At the MACE-MPA-0 (machine-learned potential) level, BiPd₁₂Sc₂Sb [I4/mmm] shows a S-wave velocity of the polycrystalline material of 2.204 km/s and a Debye temperature from elastic constants of 288.1 K.

According to GGA-PBEsol, Sc2PtRh7In6 [Pm] has a volume per atom of 16.3 Å³ per atom.

At the GGA-PBEsol level, a neutral N antisite on the C site in a sheet of CoC₄N₂H₄Cl₂ (26-atom cell) (remark: doubtful) shows an ionization energy of 4.20 eV.

At the GGA-PBEsol level, Ir replacing Si in Fe₅Si₃ [P6₃/mcm] (1 in 12) shows an electronic density of states near the Fermi level (within about 0.4 eV) of 0.918 states/eV per atom, a near-EF spin polarization of -27.96 %, a total magnetic moment per cell of 32.29 μB and a maximum spin magnetic moment on a single atom of 2.298 μB.

At the PBEsol+DMFT level, neutral H at an interstitial site in Al₅NiHf [P4/mmm] (28-atom cell) shows a highest long-lived on-site d-electron moment in the paramagnetic (PM) phase of 0.021 μB and a largest equal-time local magnetic moment of any d shell of 0.941 μB.

According to r2SCAN+SOC, the (112̄0) MoN₂ surface [P6̄m2] (14.4 Å film) has a surface energy per unit area of 3.27 J m⁻².

According to PET-OMat-S (machine-learned potential), the (010) surface of Ga3BNAs3 [Cm] (7.3 Å film) has a surface energy per unit area of 0.21 J m⁻².

According to PET-OMAD-S (machine-learned potential), InPt₄ [I4/m] has a volume per atom of 15.8 Å³ per atom.

At the GGA-PBEsol level, a slab cut parallel to the (101) plane of Cu₅Ta (about 10 Å thick ({301} on the underlying tetragonal axes), with Rh for the outermost Cu) shows a WF of 4.85 eV.

At the HSE level, a neutral Mg monovacancy in CuAg₅Mg₂ [Pbam] (32-atom cell) shows an electronic density of states near the Fermi level (within about 0.4 eV) of 0.248 states/eV per atom.

According to MACE-MPA-0 (machine-learned potential), stannite CdCu₂GeS₄ has a stiffness matrix element C44 of 33.27 GPa, a highest Gamma-point phonon wavenumber of the calculated cell of 333.1 cm^-1, a VRH Poisson's ratio of 0.330, a vL (polycrystal) of 4.657 km/s, a S-wave velocity of the polycrystalline material of 2.344 km/s and a Debye temperature from elastic constants of 286.7 K.

At the r2SCAN+rVV10 level, GaNi₂Ca₂C [Immm] shows an electronic density of states near the Fermi level (within about 0.4 eV) of 0.398 states/eV per atom.

At the PET-OMat-S (machine-learned potential) level, B1 NpSb shows a volume per atom of 30.6 Å³ per atom. Experiment gives NpSb (Fm-3m) a volume of 30.58 Å³/atom (diffraction).

According to HSEsol, the (100) Ag₂Zr surface [I4/mmm] (8.8 Å film) (remark: doubtful: it includes the strain energy of another functional's geometry) has a surface energy per unit area of 1.80 J m⁻².

According to GGA-PBEsol, a neutral N interstitial in CrAu3 [I4/mmm] (32-atom cell) has an electronic density of states near the Fermi level (within about 0.4 eV) of 0.395 states/eV per atom, a near-EF spin polarization of -2.37 %, a total magnetic moment per cell of 2.658 μB and a maximum spin magnetic moment on a single atom of 3.570 μB.

At the GGA-PBEsol level, a neutral Si vacancy in Co6BSi2 [P-62m] (27-atom cell) shows an electronic density of states near the Fermi level (within about 0.4 eV) of 1.103 states/eV per atom, a near-EF spin polarization of -45.82 %, a total magnetic moment per cell of 15.81 μB and a maximum spin magnetic moment on a single atom of 1.128 μB.